PBEsol predicts that GeSi3O8 [P321] has a formation energy of -2.56 eV per atom.

In the lab, KI (Fm-3m) shows a volume of 44.09 Å³/atom (diffraction). rev-vdW-DF2 gives orthorhombic potassium iodide [Cmcm, no. 63] a volume of 40.7 Å³ per atom.

LDA predicts that wurtzite H4NF (+1% biaxial strain parallel to (0001), zero out-of-plane strain) has an energy relative to the unstrained cell of 0.469 meV/atom and a mean in-plane stress, positive in tension of 0.800 GPa.

r2SCAN+D3(BJ) gives trigonal ordered AlSe0.75S0.25 [P3m1, no. 156] (keeping the Ga4Se3S lattice) a mean electron effective mass of 0.57 electron masses.

PET-OMAD-S+D3(BJ) (machine-learned potential) gives monoclinic GaAlO3 [Cm, no. 8] (-1% (001) biaxial strain) a volume of 9.7 Å³ per atom.

PBEsol predicts that tetragonal ReMoO6 [P4/mbm, no. 127] has a volume of 13.4 Å³ per atom.

PBE+D3(BJ) gives TeI2 [P42/mnm] (at 2 GPa) a volume of 41.0 Å³ per atom.

r²SCAN predicts that tetragonal CsPbBr2Cl [P4/mmm, no. 123] (+1.6% (100) biaxial strain) has a lattice constant c of 5.749 Å, a density of 4.310 g/cm³, a mean distance to the nearest neighbour of 3.174 Å, a shortest distance from Cl to its first shell of neighbours of 2.875 Å, a longest distance from Cl to its first shell of neighbours of 2.875 Å and a strain normal to the (100) plane of -0.429 %.

PBEsol gives orthorhombic NbMoO4 [Cmmm, no. 65] (under an applied pressure of 2 GPa) a density of states within about 0.2 eV of the Fermi level of 0.559 states/eV per atom.

r²SCAN predicts that trigonal ScBiAl2O6 [P-3m1, no. 164] has a density of 5.824 g/cm³, a mean distance to the nearest neighbour of 1.936 Å, a lattice constant a of 3.339 Å, a lattice constant c of 11.93 Å and a mean distance from the Sc site to its 6 nearest neighbours of 2.153 Å.

PBEsol predicts that rhombohedral Hf2Nb2C3N [R3m, no. 160] has a volume of 11.4 Å³ per atom.

PBE gives monoclinic titanium orthosilicate [P2, no. 3] (+2.4% (001) biaxial strain) a longest distance from Ti to its first shell of neighbours of 1.842 Å and a strain normal to the (001) plane of -1.843 %.

MACE-MPA-0 (machine-learned potential) gives AlNbMo2 [Fm-3m] a formation energy of -0.04 eV per atom.

PBE predicts that trigonal GaAl2BAs4 [P3m1, no. 156] has a volume of 21.2 Å³ per atom.

PBEsol predicts that monoclinic InGa2AlP4 [Cm, no. 8] has a density of 3.923 g/cm³, a mean distance to the nearest neighbour of 2.379 Å, a lattice constant a of 14.58 Å, a lattice constant b of 3.912 Å, a lattice constant c of 6.795 Å and a β of the conventional cell of 117.8 °.

PBE+D3 predicts that α-lithium aluminum oxide (under an applied pressure of 12 GPa) has a mean electron effective mass of 0.55 electron masses.

PBEsol gives trigonal GaAl2 [P-3m1, no. 164] (+3% [1-100]/[0001] shear strain) a mean distance to the nearest neighbour of 2.844 Å, a shortest distance from Ga to its first shell of neighbours of 2.855 Å and a longest distance from Ga to its first shell of neighbours of 3.213 Å.

PBEsol predicts that a sheet of Sn3S2Se4 (+0.8% biaxial strain in its plane) has a mean distance to the nearest neighbour of 2.643 Å, a height between the outermost atoms of 3.216 Å, a shortest distance from Se to its first shell of neighbours of 2.690 Å and a longest distance from Se to its first shell of neighbours of 2.722 Å.

PBEsol predicts that rhombohedral K4InTaCl12 [R-3m, no. 166] (-1.5% (0001) biaxial strain) has an energy relative to the unstrained cell of 1.692 meV/atom and a mean in-plane stress, positive in tension of -0.436 GPa.

SCAN gives orthorhombic ordered W0.5Mo0.5O3 [Imma, no. 74] a calculated smallest direct gap of 0.456 eV.

r²SCAN gives Ge2SnZrO6 [Fm-3m] a calculated band gap of 1.91 eV.

PBEsol predicts that monoclinic VLiI2F [P2/m, no. 10] has a formation energy of -1.30 eV per atom.

PBE gives monoclinic InScO3 [P2/m, no. 10] a calculated band gap of 1.40 eV.

rev-vdW-DF2 predicts that hexagonal MoTiS4 [P-6m2, no. 187] has a volume of 18.3 Å³ per atom.

PET-OMat-S (machine-learned potential) gives PbSiCSn [P3m1] a volume of 22.5 Å³ per atom.

TPSS gives rhombohedral ordered Cd0.5Zn0.5Te [R-3m, no. 166] a density of states within about 0.2 eV of the Fermi level of 0.442 states/eV per atom and a mean Fermi velocity of 5.194 10⁵ m/s.

PET-OMat-S (machine-learned potential) gives orthorhombic TiTaSiGe [Pmmm, no. 47] a volume of 16.1 Å³ per atom.

LDA gives trigonal ScCu2GaO4 [P-3m1, no. 164] (remark: doubtful: it includes the strain energy of another functional's geometry) a formation energy of -2.06 eV per atom.

PBE+U gives tetragonal Li2Co2O3 [P4_32_12, no. 96] a net magnetic moment of 0.00 μB per atom.

LDA predicts that TaNbO5 [Pmn21] (-0.5% uniaxial strain along [010]) has an energy relative to the unstrained cell of 0.484 meV/atom and a uniaxial stress, positive in tension of -1.990 GPa.

PBE+U predicts that K2Cr4O9 [P42/m] has a calculated gap between filled and empty bands at the mesh's k-points, which can be wider than the band gap (0 if under 0.1 eV) of 0.95 eV.

As measured, unstrained CdS (P63mc) has a band gap of 2.41 eV. PBE0 predicts that wurtzite CdS [P63mc] (-2.4% uniaxial strain along [11-20]) has a calculated smallest direct gap of 2.654 eV.